When CsCo2Se2 in I4/mmm is calculated with LDA, the N(E) within ~0.2 eV of E_F is 0.878 states/eV per atom, the degree of spin polarisation around E_F is 32.77 %, the largest local magnetic moment (spin contribution) is 0.632 Bohr magnetons, the magnetocrystalline anisotropy per atom (positive favours an easy axis over an easy plane) is -0.144 meV atom⁻¹, the magnetocrystalline anisotropy constant K (K > 0 for an easy axis) is -1.150 MJ/m³ and the atomic orbital magnetic moment (most magnetic element) is 0.017 Bohr magnetons. Experiment gives it an ordered moment of 0.52 μB (single crystal, for Co, SQUID-VSM magnetisation). We ran LDA on TaSn2S4Se2 in C2/m and found that its N(E) within ~0.2 eV of E_F is 0.218 states/eV per atom. We ran PBEsol on FeNiF6 in R-3 (8 GPa) and found that its N(E) within ~0.2 eV of E_F is 0.300 states/eV per atom, its degree of spin polarisation around E_F is 58.42 % and its largest local magnetic moment (spin contribution) is 3.473 Bohr magnetons. We ran r2SCAN on WAl8 in I4/mmm and found that its N(E) within ~0.2 eV of E_F is 0.461 states/eV per atom.